Computed values

Crystal & Symmetry & System & Theory & Volume [Å³/atom] & experiment \\
\hline
Zr$_{6}$MoTi$_{2}$N$_{3}$ & #12 & - & DFT (r2SCAN) & 17 & - \\
Al$_{2}$CoY & #63 & +1.5% uniaxial strain along [100] & PET-OMat-S (machine-learned potential) & 18 & - \\
W2PtPd3 & Pmm2 & - & DFT (r2SCAN) & 15 & - \\
HfO$_{2}$ (hafnium(IV) oxide) & #137 & - & DFT (LDA) & 11 & HfO2 (P21/c): volume 11.53 Å³/atom (diffraction) \\
ZnCN$_{2}$ (zinc carbodiimide) & #166 & -0.8% biaxial strain in the (11-20) plane & PET-MAD-S 1.6 (machine-learned potential) & 10 & unstrained ZnCN2 (I-42d): volume 13.16 Å³/atom (293 K, diffraction) \\
CaBaS$_{2}$ & #166 & -0.8% biaxial strain in the (0001) plane & LAK & 28 & - \\
In4Sb3P & Cm & - & DFT (LDA) & 31 & - \\
TlIrZrMg & #216 & - & DFT (LDA) & 18 & - \\
Cu$_{5}$Sc & #216 & - & SevenNet-0 (machine-learned potential) & 14 & - \\
K$_{4}$SSe & #166 & - & DFT (PBEsol) & 35 & - \\
ordered HgS$_{0.2}$Se$_{0.2}$Te$_{0.6}$ & R3m, no. 160 & uniaxial strain ε = +2% along [0001] & SevenNet-l3i5 (machine-learned potential) & 34 & - \\
MgCa$_{5}$ & #189 & - & DFT (PBEsol) & 37 & - \\
In$_{4}$NPAs$_{2}$ & #156 & -1.5% biaxial strain in the (10-10) plane & DFT (r2SCAN) & 24 & - \\
AlIn$_{3}$S$_{6}$ & #8 & - & r²SCAN+D3(BJ) & 22 & - \\
NbVB8 & C2/m & at 12 GPa & DFT (PBEsol) & 8 & - \\
Ga$_{3}$AlSb$_{3}$P & #160 & - & DFT (r2SCAN) & 27 & - \\